Calculations on MnGa4 (space group Im-3m) (-1% biaxial strain in the (001) plane) with PET-OMat-S (machine-learned potential) yield a volume per atom of 17 Å^3/atom.

Calculations on InB₃N₃P (space group #160) with DFT (PBEsol) yield a volume per atom of 10 Å^3/atom.

With hybrid DFT (HSE06), we obtain for LuYRu₂Si₂ (space group #99) a volume per atom of 19 Å^3/atom.

With Stillinger-Weber (force field), we obtain for zinc-blende CdTe (space group F-43m) (at 4 GPa) a volume per atom of 31 Å^3/atom. In experiments on CdTe (F-43m) at ambient pressure, the volume is 34.01 Å³/atom (diffraction).